Computed values

At the DFT-LDA level, ScGaAlN3 [I4mm] shows a calculated minimum direct band gap of 0.697 eV.

At the HSE06@PBE level, a 2D form of GeSe2Sn [P2_1/m] (1 ML) shows a calculated minimum direct band gap of 1.615 eV.

According to HSE06@PBE, the (11-20) surface of CdZnSe2 [P3m1] (6.2 Å film) has a calculated minimum direct band gap of 2.840 eV. Experiment gives bulk CdZnSe2 (alloy, F-43m) a band gap of 2.1 eV (experimental value quoted from Adachi's 2009 compilation).

According to HSE06@PBE, the (010) surface of HfZrO4 [Pc] (10.5 Å film) has a calculated minimum direct band gap of 5.872 eV.

At the DFT (PBEsol) level, HfO4Ti [P2/c] shows a calculated minimum direct band gap of 2.711 eV.

According to DFT (PBE), an O5Ta2(010) slab [Pmmn] (19.5 Å thin film) has a calculated minimum direct band gap of 1.863 eV. Experiment gives bulk O5Ta2 (Amm2) a band gap of 4.0 eV (powder, diffuse reflectance).

According to r²SCAN+rVV10, Mg4O5Zn [C2/m] has a calculated minimum direct band gap of 4.684 eV.

At the HSE06@PBE level, MgS [P6_3mc] shows a calculated minimum direct band gap of 4.365 eV.

At the HSE03 level, O1-NiO2 shows a calculated minimum direct band gap of 2.322 eV.

According to HSE06 hybrid DFT, MgSiP2 [Pna21] has a calculated minimum direct band gap of 2.693 eV. In the lab, MgSiP2 (chalcopyrite, I-42d) shows a band gap of 2.34 eV (UV-vis-NIR transmittance).

According to HSE06 hybrid DFT, zinc-blende GaP has a calculated minimum direct band gap of 2.566 eV. As measured, GaP (F-43m) has a smallest direct gap of 2.78 eV (zincblende, 300 K, at zone centre).

According to HSE06 hybrid DFT, a 2D form of GeSb2Te4 [R3m] (1 ML) has a calculated minimum direct band gap of 0.716 eV.